Calculated properties

The (110) surface plane of tetragonal ZrTi₂N₃ [I4/mmm, no. 139] (slab thickness = 6.6 Å) was studied in DFT-PBE, where its mean distance to the nearest neighbour equals 2.083 Å, its distance between the film's outermost nuclei equals 4.665 Å and its shortest distance between two atoms equals 1.994 Å.
A (001)-oriented slab of Cu (around 11 angstroms thick, outermost copper swapped out for nickel) was studied in DFT (LDA), where its net magnetic moment equals 0.1 μB per atom.
Within PBE+D2, a (101̄0)-oriented slab of NiTe (around 14 angstroms thick, outermost tellurium swapped out for selenium) is found to have a work function of 5.0 eV.
A nanosheet of rhombohedral Sb₂SeTe₂ [R3m, no. 160] (layer count 2) was studied in HSE06@PBE, where its calculated band gap equals 0.6 eV. In the lab, bulk Sb2SeTe2 (alloy, R-3m) shows a band gap of 0.38 eV (4.2 K, infrared transmission).
Within DFT-PBEsol, orthorhombic HfTeHF [Pmmm, no. 47] is found to have a density of 6.222 g/cm³, a mean distance to the nearest neighbour of 2.169 Å and a mean distance from H to its 2 nearest neighbours of 1.956 Å.
orthorhombic Ga₃As₂Sb [Imm2, no. 44] was studied in DFT-PBEsol, where its calculated gap between filled and empty levels equals 0.067 eV.
Within DFT-PBE, the (100) surface of Ge2Si [C2/m] (18.0 Å film, hydrogen-capped) is found to have a surface energy relative to the bulk and H2 molecules of 0.262 J/m².
Within DFT (LDA), the (010) surface plane of orthorhombic CdHgZnS₃ [Imm2, no. 44] (slab thickness = 7.9 Å) is found to have an electron affinity of 4.7 eV.